Computed values

Calculations on AgCu3S2 (R-3m) with r2SCAN-L yield a density of electronic states g(E) within roughly 0.2 eV on either side of the Fermi level of 0.085 states/eV per atom.
Calculations on cubic Ti₆Ga₂S (Fm3̄m) with optB88-vdW yield an average volume per atom of 17.0 A^3/atom.
Calculations on rhombohedral NaYbO₂ (R3̄m) with r2SCAN+rVV10 (remark: 4f levels left out) yield a theoretical VBM–CBM gap of 5.13 eV. Measurements on it find a band gap of 4.5 eV (optical absorption).
Calculations on tetragonal AuInOSe (P4mm) with GGA-PBEsol yield a theoretical VBM–CBM gap of 0.00 eV.
With r²SCAN, we obtain for monoclinic ZrV₂Te₄ (C2/m) a density of electronic states g(E) within roughly 0.2 eV on either side of the Fermi level of 0.322 states/eV per atom and a maximum local spin moment of 2.188 μ_B.
With PET-OMAD-S (machine-learned potential), we obtain for orthorhombic Zr₅Tl (Cmmm) (under biaxial strain of +0.8% in the (010) plane) an E(ε) − E(0) of 0.904 meV/atom and a mean biaxial stress (tension positive) of 0.817 GPa.
Calculations on K3Na6SbAs2O12 (I222) with HSE yield an average volume per atom of 15.8 A^3/atom.
Calculations on NbCoCu4 (F-43m) (+3% biaxial strain in the (001) plane, other dimensions held) with r²SCAN (remark: doubtful) yield an E(ε) − E(0) of 28.19 meV/atom.